| Crystal | Symmetry | Functional | Atomic volume [Å3/atom] | experiment |
|---|---|---|---|---|
| MoCrSi2 | P21 | DFT-r2SCAN | 13 | - |
| In2PSb | R-3m | PET-OMAD-S (machine-learned potential) | 24 | - |
| monoclinic LiAlSiGeO6 | C2, monoclinic | DFT-PBE | 11 | - |
| tetragonal SnSiGe2 | P-4m2, tetragonal | DFT-PBEsol | 25 | - |
| tetragonal WO3 | P4/nmm, tetragonal | PBEsol+U | 14 | volume 13.83 Å³/atom (diffraction) |
| monoclinic Nb3SeS5 | Cm, monoclinic | PBE+D3(BJ) | 19 | - |
| orthorhombic Zr3TaSi2Ge2 | Fmmm, orthorhombic | DFT-PBE | 18 | - |
| cubic OsRhAl2 | Fm-3m, cubic | PET-OMat-S (machine-learned potential) | 14 | - |
| tetragonal Sr2ZrTiO6 | I4/m, tetragonal | r2SCAN+D3(BJ)-ATM | 13 | - |
| InAlPAs | P3m1 | GFN1-xTB (tight binding) | 24 | - |
| tetragonal ScAlN2 | P4/mmm, tetragonal | DFT-PBE | 10 | - |
| GaAlO3 | R32 | DFT-PBEsol | 9 | - |
| orthorhombic YAl2InN4 | Pmmm, orthorhombic | revPBE | 12 | - |
| tetragonal Zn5S2Se2Te | I-4m2, tetragonal | DFT-PBE | 23 | - |
| Ag2Cu3Al5 | C2/m | PET-OMat-S (machine-learned potential) | 16 | - |
| IrO2 | P42/mnm | DFT-PBEsol | 11 | volume 10.68 Å³/atom (diffraction) |
| tetragonal LuSi2TaO8 | I-4m2, tetragonal | DFT-PBE | 11 | - |
| cubic HfNiPb | F-43m, cubic | DFT-PBE | 20 | - |
| rhombohedral Sb | R-3m, rhombohedral | DFT-PBEsol | 30 | volume 29.96 Å³/atom (4 K, diffraction) |
| tetragonal HfZr3O8 | P-42m, tetragonal | vdW-DF | 12 | - |
| monoclinic ZrTiGe2Si2 | C2, monoclinic | DFT-PBEsol | 16 | - |
| trigonal AuCoAs2 | P-3m1, trigonal | DFT-PBE | 17 | - |
| monoclinic Sn2Ge2TeSe3 | Pm, monoclinic | rev-vdW-DF2 | 27 | - |
| monoclinic V2Mo8Ge3Si3 | C2, monoclinic | DFT-r2SCAN | 14 | - |